LaLuO$_3$ (R-3c)
functional: DFT (PBEsol)
remark: without LO-TO splitting
ω$_{max}$(Γ): 654 cm-1

Al$_3$GaIn$_2$Sb$_6$ (P3m1)
functional: DFT (PBE)
remark: without LO-TO splitting
ω$_{max}$(Γ): 307 cm-1

GeN$_8$PbSi$_4$ (Pm)
functional: GFN1-xTB (tight binding)
remark: without LO-TO splitting
ω$_{max}$(Γ): 987 cm-1

ZrCl4 (P2/c), -2.4% biaxial strain in the (001) plane
functional: PBE+D3(BJ)
remark: without LO-TO splitting
ω$_{max}$(Γ): 397 cm-1

wurtzite GaSb, -3% biaxial strain in the (10-10) plane, other dimensions held
functional: PET-OMAD-S (machine-learned potential)
remark: without LO-TO splitting
ω$_{max}$(Γ): 232 cm-1
observed: GaSb (F-43m): highest zone-centre phonon 226 cm⁻¹ (by Raman scattering, on a bulk sample)

N$_3$Sc$_2$Y (Cmcm)
functional: PET-OMat-S (machine-learned potential)
remark: without LO-TO splitting
ω$_{max}$(Γ): 597 cm-1

ScAlO3 (C2/m)
functional: rigid-ion Morse (force field)
remark: without LO-TO splitting
ω$_{max}$(Γ): 867 cm-1

KO$_2$Sb (R-3m)
functional: MACE-MPA-0 (machine-learned potential)
remark: without LO-TO splitting
ω$_{max}$(Γ): 319 cm-1

SnGeO4 (Cmmm)
functional: DFT-LDA
remark: without LO-TO splitting
ω$_{max}$(Γ): 794 cm-1

CoCrO$_6$Sr$_2$ (P4/mmm)
functional: SevenNet-0 (machine-learned potential)
remark: without LO-TO splitting
ω$_{max}$(Γ): 451 cm-1

PtLiSi (F-43m), +1% biaxial strain in the (001) plane
functional: AM05
remark: without LO-TO splitting
ω$_{max}$(Γ): 437 cm-1

AlNbO4 (P-4m2)
functional: DFT (PBE)
remark: without LO-TO splitting
ω$_{max}$(Γ): 709 cm-1